Calculations on Pt2AuZn3 in P4/mmm with MS0 yield an average volume per atom of 14.2 Å^3/atom.

With PET-MAD-S 1.6 (machine-learned potential), we obtain for Au2InScSe3S in P1, No. 1 an average volume per atom of 24.6 Å^3/atom.

Calculations on ScNi4Cu in F-43m, No. 216 (under an applied pressure of 6 GPa) with HISS yield an average volume per atom of 11.8 Å^3/atom.

With DFT-LDA, we obtain for Ru2NiPdP2 in P-4m2, No. 115 an average volume per atom of 13.2 Å^3/atom.

Calculations on Pb2GaNbO6 in I4/m, No. 87 with HSE yield an average volume per atom of 12.4 Å^3/atom.

With HSE, we obtain for CuIr3 in Cmmm, No. 65 (under uniaxial strain of +2.4% in the [100] direction) an average volume per atom of 13.7 Å^3/atom.

With GGA-PBEsol, we obtain for Ca4ZnCdAs4 in Cm an average volume per atom of 23.8 Å^3/atom.

With HSE06+D3(BJ), we obtain for titanium disulfide in Cm, No. 8 an average volume per atom of 18.0 Å^3/atom. Measurements on TiS2 (C2/m) find a volume of 39.12 Å³/atom (diffraction).

Calculations on BaHgAsH in P4/nmm, No. 129 ((001) plane strained biaxially by -1.5%) with r²SCAN yield an average volume per atom of 23.0 Å^3/atom.

With r2SCAN+rVV10, we obtain for cubic perovskite SrFeO3 in Pm-3m an average volume per atom of 11.1 Å^3/atom.

Calculations on Hf2RuRh in Fm-3m, No. 225 with SCAN yield an average volume per atom of 16.6 Å^3/atom.

With SevenNet-l3i5 (machine-learned potential), we obtain for LuYO3 in P2/m an average volume per atom of 13.3 Å^3/atom.

With PET-OMat-S (machine-learned potential), we obtain for Zr2Co2Ag in C2/m, No. 12 an average volume per atom of 16.6 Å^3/atom.

Calculations on ScPt2Ag in I4/mmm with PET-MAD-S 1.6 (machine-learned potential) yield an average volume per atom of 16.5 Å^3/atom.

Calculations on Ir2Ni2GeSi in P4mm, No. 99 with rev-vdW-DF2 yield an average volume per atom of 12.9 Å^3/atom.

With GGA-PBEsol, we obtain for WCo3Al2 in P4/mmm, No. 123 an average volume per atom of 11.7 Å^3/atom.

With AM05, we obtain for PbGe2Si5 in I-42m, No. 121 an average volume per atom of 22.9 Å^3/atom.

Calculations on NaBeAs in P4/nmm, No. 129 with PET-OMat-S+D3(BJ) (machine-learned potential) yield an average volume per atom of 16.5 Å^3/atom. Experimentally, NaBeAs (P63/mmc) has a volume of 18.85 Å³/atom (diffraction).

With PET-MAD-S 1.6 (machine-learned potential), we obtain for zinc-blende ZnS in F-43m, No. 216 (under uniaxial strain of +1% in the [110] direction) an average volume per atom of 19.6 Å^3/atom. Experiment gives unstrained ZnS (F-43m) a volume of 19.78 Å³/atom (diffraction).

Calculations on HfZrZnIn in I4/mmm, No. 139 (under an applied pressure of 5 GPa) with r2SCAN+D3(BJ)-ATM yield an average volume per atom of 18.8 Å^3/atom.

Calculations on In2PBi in I-42d, No. 122 with r²SCAN yield an average volume per atom of 31.4 Å^3/atom.

Calculations on Sc2TiAlN in P4/mmm, No. 123 with r²SCAN yield an average volume per atom of 15.9 Å^3/atom.

Calculations on Sc3C2 in P-3m1, No. 164 (under an applied pressure of 15 GPa) with MACE-MPA-0 (machine-learned potential) (remark: doubtful: it relaxed to a cell whose proportions differ from the given one's by over 8%) yield an average volume per atom of 13.9 Å^3/atom.

Calculations on Hg3As2Br2 in P-1, No. 2 with rVV10 yield an average volume per atom of 31.0 Å^3/atom.

With GGA-PBEsol, we obtain for Li2CaMgBr6 in R3, No. 146 an average volume per atom of 25.3 Å^3/atom.

Calculations on magnesium sesquicarbide in C2/m, No. 12 (under uniaxial strain of +2.4% in the [001] direction) with r²SCAN yield an average volume per atom of 10.9 Å^3/atom.

Calculations on SbNbO4 in Cmc21 (+1.6% biaxial strain in the (001) plane) with GGA-PBEsol yield an average volume per atom of 14.0 Å^3/atom. As measured, unstrained SbNbO4 (Pna21) has a volume of 13.47 Å³/atom (diffraction).

Calculations on CaScCu2Si2 in P-3m1, No. 164 with HSE yield an average volume per atom of 17.9 Å^3/atom.

Calculations on Y6In2GaP3 in C2/m, No. 12 ((010) plane strained biaxially by +1%) with HSE yield an average volume per atom of 26.0 Å^3/atom.

Calculations on La4Pd2Zn2BC in I4/mmm, No. 139 with r²SCAN yield an average volume per atom of 23.3 Å^3/atom.

Calculations on SrCuP in F-43m, No. 216 with MACE-MPA-0+D3(BJ) (machine-learned potential) yield an average volume per atom of 22.2 Å^3/atom.

Calculations on LaIrIn5 in P4/mmm, No. 123 with r²SCAN yield an average volume per atom of 24.2 Å^3/atom.